M'-TaDyO$_4$, -3% axial strain in the [010] direction by CHGNet 0.3.0 (machine-learned potential) (remark: not the ground state) => volume 12 Å³/atom; vs experimental value: unstrained TaDyO4 (P2/c): volume = 12.36 Å³/atom (diffraction)
Y2ScNbO7 [Cm], +1.2% biaxial strain in the (010) plane by PET-OMAD-S (machine-learned potential) => volume 16 Å³/atom
TiVC2 [P4/mmm] by r2SCAN => volume 10 Å³/atom
RhCo [R-3m] by PBEsol => volume 12 Å³/atom
Lu4ZrO4Se4 [C2/m] by PBEsol => volume 18 Å³/atom
MnFe2Co2 [Fmmm], -1% biaxial strain in the (001) plane by MEAM (force field) => volume 11 Å³/atom
MnHg2Ge2 [Fmmm] by PBEsol (remark: not the ground state) => volume 19 Å³/atom
TlH [Fm$\bar{3}$m] by PBE => volume 19 Å³/atom
Sn$_3$N$_4$ [P31c] by PET-OMat-S (machine-learned potential) => volume 17 Å³/atom
Ti$_3$PbSr$_2$O$_9$ [P4/mmm], +1% isotropic strain within the (001) plane by PBE => volume 12 Å³/atom
Y$_2$CH$_2$ [I$\bar{4}$m2] by PET-OMAD-S (machine-learned potential) => volume 21 Å³/atom
Pb2SeTe [R-3m] by PBE => volume 33 Å³/atom
Sb$_2$Te$_3$ [Pnma], +3% isotropic strain within the (100) plane by PET-OMat-S+D3(BJ) (machine-learned potential) => volume 33 Å³/atom; vs experimental value: unstrained Sb2Te3 (R-3m): volume = 31.97 Å³/atom (302 K, diffraction)
VInN$_2$Cl$_2$ [Cm], -1% isotropic strain within the (100) plane by LDA => volume 17 Å³/atom
Ir$_3$Ru$_4$ [P3m1], +1.5% axial strain in the [11$\bar{2}$0] direction by CHGNet 0.3.0 (machine-learned potential) => volume 14 Å³/atom
FeMn$_2$Te$_3$ [R$\bar{3}$c], 2 GPa by PBEsol => volume 18 Å³/atom
Na2BaNCl [P4/mmm] by r2SCAN => volume 24 Å³/atom
In2PAs [P3m1] by GFN1-xTB (tight binding) => volume 27 Å³/atom
ordered Si$_{0.625}$Ge$_{0.375}$ [P$\bar{4}$3m] by r2SCAN => volume 21 Å³/atom
defect chalcopyrite Al$_2$HgTe$_4$, 2 GPa by LDA => volume 29 Å³/atom
Cu$_4$HgCdSi$_2$Se$_8$ [Pm] by PET-OMat-S+D3(BJ) (machine-learned potential) => volume 22 Å³/atom
H2InFeO4 [Pm] by LDA => volume 10 Å³/atom
ScSi$_2$TaO$_8$ [I$\bar{4}$m2], +0.75% isotropic strain within the (110) plane by MACE-MPA-0 (machine-learned potential) => volume 11 Å³/atom
Pb$_2$LuAsO$_6$ [P4/mmm] by PBE => volume 14 Å³/atom